{"compound": "PtAs", "space_group": "No. 164", "method": "DFT-HSE06", "electronic DOS in a window of about ±0.4 eV centered on the Fermi energy [states/eV per atom]": 0.340}
{"compound": "AuFe8", "space_group": "No. 12", "method": "DFT-r2SCAN", "computed bandgap [eV]": 0.00}
{"compound": "Bi3SbSe3Te3", "space_group": "Cm", "system": "neutral F interstitial, 30-atom cell", "method": "r2SCAN+rVV10", "remark": "doubtful: the moment doesn't fit the electron count, so bands are partly filled on this k-mesh", "cell spin magnetic moment [μ_B]": 0.556, "highest spin moment of any atom [μ_B]": 0.084}
{"compound": "IrLaH6", "space_group": "No. 166", "system": "Hf dopant on a La site (Hf_La), 1/4 substitution", "method": "vdW-DF", "remark": "doubtful: the moment doesn't fit the electron count, so bands are partly filled on this k-mesh", "cell spin magnetic moment [μ_B]": 0.656, "highest spin moment of any atom [μ_B]": 0.311}
{"compound": "AlInCu2S2Se2(100) slab", "space_group": "No. 5", "system": "11.0 Å thick layer", "method": "DFT-r2SCAN", "ionization potential (IP) [eV]": 5.01}
{"compound": "Ga4InNAs4", "space_group": "No. 160", "system": "neutral Ga vacancy (V_Ga) (site 1 of 4), 40-atom host supercell, chemical potentials taken from the elemental phases", "method": "DFT (LDA)", "remark": "doubtful: it includes the strain energy of another functional's geometry", "E_form [eV]": 3.04}
{"compound": "GaScMg", "space_group": "No. 194", "system": "neutral Ga antisite on the Sc site (Ga_Sc), 36-atom host supercell, chemical potentials taken from the elemental phases", "method": "DFT-HSE06", "remark": "doubtful: it includes the strain energy of another functional's geometry", "E_form [eV]": 1.84}
{"compound": "OsLaRb2O6", "space_group": "No. 225", "method": "SCAN+rVV10", "remark": "doubtful: it includes the strain energy of another functional's geometry", "ΔH_f [eV per atom]": -2.12}
{"compound": "BiTeCl", "space_group": "No. 186", "system": "2D sheet, 3 layers thick", "method": "HSE06@PBE", "computed smallest valence-to-conduction band gap at the same k-point [eV]": 1.046, "observed": "BiTeCl (P63mc): band gap 0.77 eV (an absorption edge that doping may raise slightly, at 5 K, by infrared transmission, on thin flakes)"}
{"compound": "GaIn2P2Sb(010) slab", "space_group": "No. 44", "system": "18.8 Å thick layer", "method": "DFT-r2SCAN", "specific surface energy [J/m^2]": 0.72}
{"compound": "Sn5Ge2Si5", "space_group": "No. 6", "system": "Pb dopant on a Sn site (Pb_Sn) (next to 1 Ge and 3 Sn), 1/10 substitution", "method": "DFT-r2SCAN", "substitution energy E_sub [eV]": 0.51}
{"compound": "L12 Pd3Y", "space_group": "No. 221", "method": "HISS", "electronic DOS in a window of about ±0.4 eV centered on the Fermi energy [states/eV per atom]": 0.238}
{"compound": "AlMo4S8(001) slab", "space_group": "No. 119", "system": "9.7 Å thick layer", "method": "DFT-r2SCAN", "ionization potential (IP) [eV]": 5.27}
{"compound": "Zn2HgCdSe4", "space_group": "No. 6", "system": "Cu dopant on a Hg site (Cu_Hg), 1/4 substitution", "method": "DFT-r2SCAN", "length of lattice vector a [angstrom]": 6.874, "unit-cell edge length b [angstrom]": 4.113, "c lattice constant [angstrom]": 7.134, "mean distance between the dopant and its 4 nearest neighbours [angstrom]": 2.403, "relative variation of the volume per atom [%]": -2.376}
{"compound": "Sn7Ge3Si4", "space_group": "No. 1", "system": "neutral Si vacancy (V_Si) (site 1 of 4), 42-atom host supercell, chemical potentials taken from the elemental phases", "method": "MACE-MPA-0 (machine-learned potential)", "remark": "doubtful: a label or description may not fit the structure that was computed", "E_form [eV]": -0.42}
{"compound": "AlFeRuTa", "space_group": "No. 216", "system": "Os dopant on a Fe site (Os_Fe), 1/8 substitution", "method": "PBEsol+DMFT", "largest paramagnetic-state d-shell local moment at long times [μ_B]": 0.048, "largest instantaneous d-shell moment m_inst [μ_B]": 1.642}
{"compound": "Si3C2Sn", "space_group": "No. 156", "system": "O dopant on a C site (O_C) (site 2 of 4), 1/12 substitution", "method": "DFT-PBEsol", "substitution energy E_sub [eV]": -3.14}
{"compound": "Al3PtRu2(010) slab", "space_group": "No. 65", "system": "12.6 Å thick layer", "method": "DFT-PBEsol", "electronic DOS in a window of about ±0.2 eV centered on the Fermi energy [states/eV per atom]": 0.444}
{"compound": "ZnMg5N4", "space_group": "No. 59", "system": "As dopant on a N site (As_N) (6-fold site), 1/16 substitution", "method": "DFT-PBEsol", "substitution energy E_sub [eV]": 1.58}
{"compound": "HfGeO4", "space_group": "No. 141", "method": "DFT-PBEsol", "lowest zone-centre optic mode frequency (negative when imaginary) [cm-1]": 105.0}
{"compound": "Li2SO4", "space_group": "Cmcm", "system": "N substituting for O (2-fold site), 1 in 24", "method": "HISS", "computed maximum gap around the Fermi energy [eV]": 4.626, "computed energy separation between the highest filled and lowest empty states [eV]": 4.018, "cell spin magnetic moment [μ_B]": 1, "highest spin moment of any atom [μ_B]": 0.558}
{"compound": "W5Mo3N8", "space_group": "No. 12", "method": "PET-OMat-S (machine-learned potential)", "average volume per atom [Å^3/atom]": 10.2}
{"compound": "WTa2Se2Te4", "space_group": "No. 156", "system": "As dopant on a Se site (As_Se) (site 1 of 2), 1/8 substitution", "method": "rev-vdW-DF2", "remark": "doubtful: it includes the strain energy of another functional's geometry", "substitution energy E_sub [eV]": 1.05}
{"compound": "KCu4S3", "space_group": "P4/mmm", "system": "neutral K vacancy, 32-atom cell", "method": "DFT-PBEsol", "mean radial shift ⟨Δr⟩ of the defect's first neighbours (negative if inward) [angstrom]": -0.003, "displacement d_max of the most displaced host atom [angstrom]": 0.046}
{"compound": "HfPd2Ag", "space_group": "P4/mmm", "method": "r2SCAN+SOC", "electronic DOS in a window of about ±0.2 eV centered on the Fermi energy [states/eV per atom]": 0.305, "⟨v_F⟩ [10⁵ m/s]": 6.946}
{"compound": "AgCN4H4", "space_group": "No. 2", "system": "Hg dopant on an Ag site (Hg_Ag), 1/4 substitution", "method": "r2SCAN+D3(BJ)", "length of lattice vector a [angstrom]": 5.724, "unit-cell edge length b [angstrom]": 5.965, "c lattice constant [angstrom]": 6.361, "mean distance between the dopant and its 2 nearest neighbours [angstrom]": 2.511, "relative variation of the volume per atom [%]": 3.392}
{"compound": "Pt4SSe7", "space_group": "P3m1", "system": "neutral Li interstitial, 36-atom cell", "method": "BEEF-vdW", "electronic DOS in a window of about ±0.4 eV centered on the Fermi energy [states/eV per atom]": 0.300}
{"compound": "Be2Sn2P3As", "space_group": "C2", "system": "Si substituting for Sn, 1 in 12", "method": "DFT-r2SCAN", "substitution energy E_sub [eV]": -0.28}
{"compound": "InCuY4(010) slab", "space_group": "No. 11", "system": "3.5 Å thick layer", "method": "DFT-HSE06", "remark": "doubtful: the gap is so narrow that the bands may be crossed or inverted", "computed bandgap [eV]": 0.06}
{"compound": "alpha-V2Zn3O8", "system": "Ca dopant on a vanadium site (Ca_V), 1/4 substitution", "method": "BEEF-vdW", "remark": "doubtful: it includes the strain energy of another functional's geometry", "substitution energy E_sub [eV]": 5.66}
{"compound": "Ga6Mn5(001) slab", "space_group": "No. 71", "system": "11.8 Å thick layer", "method": "DFT-HSE06", "work function Φ [eV]": 4.29}
{"compound": "orange HgI2", "space_group": "No. 141", "system": "2D sheet, layer number N = 1", "method": "r2SCAN+D3(BJ)", "hole effective mass m_h* harmonically averaged over directions [mₑ]": 0.740}